r2SCAN+rVV10 predicts that Hf₆Zn₆N (No. 227) (remark: the magnetic order is undecided) has a maximum magnetic moment on an individual atom of 0.06 μ_B, a saturation magnetization of 0.06 T, a magnitude of the spin polarisation of the Fermi-level density of states of 18 % and an energy gain of the FM state over the most stable alternative spin configuration of 1 meV per magnetic atom. B3LYP predicts that MnIn8Si7O28 (Cm) (remark: the magnetic order is undecided) has a maximum magnetic moment on an individual atom of 2.34 μ_B and a saturation magnetization of 0.06 T. r²SCAN predicts that Ni3Sn-type GdAl₃ has a maximum magnetic moment on an individual atom of 7.15 μ_B, a saturation magnetization of 0.00 T, a magnitude of the spin polarisation of the Fermi-level density of states of 0.00 % and an energy gain of the FM state over the most stable alternative spin configuration of -24 meV per magnetic atom. r2SCAN+rVV10 predicts that Zr₄Pd₂O (No. 227) (remark: the magnetic order is undecided) has a maximum magnetic moment on an individual atom of 0.09 μ_B, a saturation magnetization of 0.08 T, a magnitude of the spin polarisation of the Fermi-level density of states of 43 % and an energy gain of the FM state over the most stable alternative spin configuration of 1 meV per magnetic atom. HSE gives LuCrO3 (Pnma) a maximum magnetic moment on an individual atom of 2.41 μ_B, a saturation magnetization of 0.00 T and an energy gain of the FM state over the most stable alternative spin configuration of -22 meV per magnetic atom. In experiments on LuCrO3 (Pnma), the ordered moment is 2.76 μB (for Cr, at 1.5 K, by neutron diffraction, on a powder). r²SCAN predicts that Mn₄Co₈Ga₃As (No. 166) (remark: the magnetic order is undecided) has a maximum magnetic moment on an individual atom of 3.11 μ_B, a saturation magnetization of 1.19 T, a magnitude of the spin polarisation of the Fermi-level density of states of 47 % and an energy gain of the FM state over the most stable alternative spin configuration of 1 meV per magnetic atom. r2SCAN+U predicts that Ba₆Mn₅O₁₆ (No. 64) has a maximum magnetic moment on an individual atom of 2.54 μ_B, a saturation magnetization of 0.00 T and an energy gain of the FM state over the most stable alternative spin configuration of -46 meV per magnetic atom. r²SCAN predicts that YMgCo₂Ni₂ (No. 44) has a maximum magnetic moment on an individual atom of 1.63 μ_B, a saturation magnetization of 0.46 T, a magnitude of the spin polarisation of the Fermi-level density of states of 14 % and an energy gain of the FM state over the most stable alternative spin configuration of 33 meV per magnetic atom. r2SCAN+rVV10 predicts that Ag6SbF12 (R-3) (remark: the magnetic order is undecided) has a maximum magnetic moment on an individual atom of 0.11 μ_B, a saturation magnetization of 0.04 T and a magnitude of the spin polarisation of the Fermi-level density of states of 91 %. r²SCAN gives La₂In (No. 187) a maximum magnetic moment on an individual atom of 0.34 μ_B, a saturation magnetization of 0.00 T, a magnitude of the spin polarisation of the Fermi-level density of states of 0.00 % and an energy gain of the FM state over the most stable alternative spin configuration of -9 meV per magnetic atom. r2SCAN+U predicts that Li₅Ni₃Mn₂O₁₀ (No. 1) has a maximum magnetic moment on an individual atom of 2.66 μ_B, a saturation magnetization of 0.00 T and an energy gain of the FM state over the most stable alternative spin configuration of -15 meV per magnetic atom. r²SCAN predicts that V3Ni4As4 (Pm) has a maximum magnetic moment on an individual atom of 1.73 μ_B, a saturation magnetization of 0.12 T, a magnitude of the spin polarisation of the Fermi-level density of states of 6 % and an energy gain of the FM state over the most stable alternative spin configuration of -28 meV per magnetic atom. GGA-PBEsol gives tau-boride Ti₃Co₂₀B₆ a maximum magnetic moment on an individual atom of 1.02 μ_B, a saturation magnetization of 0.62 T, a magnitude of the spin polarisation of the Fermi-level density of states of 62 % and an energy gain of the FM state over the most stable alternative spin configuration of 26 meV per magnetic atom. In experiments on Ti3Co20B6 (phase not stated), the saturation moment per atom is 0.469 μB (4.2 K, at 1.8 T). r2SCAN+U predicts that LiTi2V3O8 (R-3m) (remark: the magnetic order is undecided) has a maximum magnetic moment on an individual atom of 2.03 μ_B, a saturation magnetization of 0.17 T, a magnitude of the spin polarisation of the Fermi-level density of states of 32 % and an energy gain of the FM state over the most stable alternative spin configuration of -98 meV per magnetic atom. r2SCAN+U gives CaBiCrO₅ (No. 61) (remark: the magnetic order is undecided) a maximum magnetic moment on an individual atom of 0.78 μ_B, a saturation magnetization of 0.10 T and an energy gain of the FM state over the most stable alternative spin configuration of 1 meV per magnetic atom. r²SCAN gives CeB₆ (No. 221) (remark: the magnetic order is undecided) a maximum magnetic moment on an individual atom of 0.95 μ_B, a saturation magnetization of 0.00 T and a magnitude of the spin polarisation of the Fermi-level density of states of 0.00 %. As measured, it has an ordered moment of 0.7 μB (CaB6 type, for Ce, 1.3 K).